Computed values

PW91 gives PtPdGeSi(100) surface (Pmn2_1) (7.1 Å thin film) a calculated bandgap of 0.00 eV. PET-OMat-S (machine-learned potential) predicts that the (110) surface of CoCuAl (I4mm) (6.0 Å film) has an E_surf of 1.74 J m-2. GGA-PBEsol predicts that the (100) surface of Rb2SiBrI5 (I4mm) (15.8 Å film) has an E_surf of 0.08 J m-2. In the lab, K2PdC2 (P-3m1) shows a smallest direct gap of 2.55 eV (powder, diffuse reflectance). GLLB-SC gives K2PdC2 (P-3m1) a calculated smallest valence-to-conduction band gap at the same k-point of 3.339 eV. Experiment gives NaF (Fm-3m) a volume of 12.44 Å³/atom (303 K, diffraction). GGA-PBE predicts that rock-salt NaF (Fm-3m) has a mean atomic volume of 13.0 Å3/atom. r²SCAN predicts that the neutral lithium interstitial (Li_i) in ordered Ga0.75Al0.25As (Pm) (32-atom supercell, referenced to the pure elements) (remark: doubtful: it includes the strain energy of another functional's geometry) has an E_form of 0.25 eV. PBE0@PBE predicts that ordered Hf0.5Zr0.5O2(010) surface (P2_1/c) (9.8 Å thin film) has a calculated bandgap of 6.73 eV. GGA-PBEsol predicts that a neutral N vacancy (site 1 of 6) in InGa3Al2N6 (P3m1) (36-atom cell) has a total spin magnetic moment of the cell of 0.991 μB and a maximum site-projected spin moment of 0.151 μB. rSCAN predicts that FePtNi4 (P3m1) (remark: doubtful: it includes the strain energy of another functional's geometry) has a formation enthalpy of 0.05 eV/atom. PBE+D3(BJ) gives a neutral zinc monovacancy (V_Zn) in BaMg2Zn2Si3 (P-4m2) (supercell of 32 atoms) a density of states within about 0.4 eV of the Fermi energy of 0.235 states/eV per atom. GGA-PBEsol predicts that zinc-blende cadmium(II) selenide(110) surface (6.4 Å thin film) has an E_surf of 0.37 J m-2. r²SCAN gives ordered In0.5Ga0.5P0.5As0.5(010) surface (Cm) (8.2 Å thin film) an E_surf of 0.55 J m-2.